First-principles data

Compound	Symmetry	System	measured	Method	Remark	Result
nickel tungstate	P2$_{1}$/c	-	NiWO4 (P2/c): ordered moment 2.25 μB (for Ni, by neutron diffraction, on a single crystal)	r2SCAN+SOC	-	maximum atom-resolved spin moment 1.649 μB; maximum magnitude of the site-projected orbital moment 0.084 μB
Ca3InN3	Cmcm	neutral N interstitial, 28-atom cell	-	DFT-PBEsol	doubtful: the result may have an error that comes from the set-up or the analysis	maximum atom-resolved spin moment 0.055 μB
Ba$_{3}$Mn$_{2}$O$_{9}$W	P$\bar{3}$m1	-	-	r2SCAN+rVV10	-	maximum atom-resolved spin moment 3.564 μB
CsGdSe$_{2}$	R$\bar{3}$m	-	-	DFT-r2SCAN	-	maximum atom-resolved spin moment 7.023 μB
Br$_{6}$CuPd	C2/m	freestanding sheet, 2L	-	HSE12	-	maximum atom-resolved spin moment 0.615 μB
MnGa2O4	C2/m	-	MnGa2O4 (cubic, Fd-3m): ordered moment 3.6 μB (for Mn, 4.2 K)	BEEF-vdW	not the ground state	maximum atom-resolved spin moment 4.505 μB
F$_{6}$Rb$_{2}$Rh	P$\bar{3}$m1	-	-	DFT-r2SCAN	-	maximum atom-resolved spin moment 0.651 μB
B$_{6}$Co$_{21}$Mn$_{2}$	Fm$\bar{3}$m	Ni-for-Co substitution (NiCo) (3-fold site), sublattice concentration 1/21	-	DFT-HSE06	-	maximum atom-resolved spin moment 3.983 μB